First-principles data

BaPt (Fm-3m, cubic) by DFT (r2SCAN) → density ρ 8.46 g cm⁻³, crystal binding energy relative to isolated atoms 4.61 eV per atom
GdO4Ta (I4_1/a, tetragonal) by DFT (r2SCAN) → V/N 12.8 Å³ per atom; vs measured: GdO4Ta (P2/c): volume = 12.61 Å³/atom (diffraction)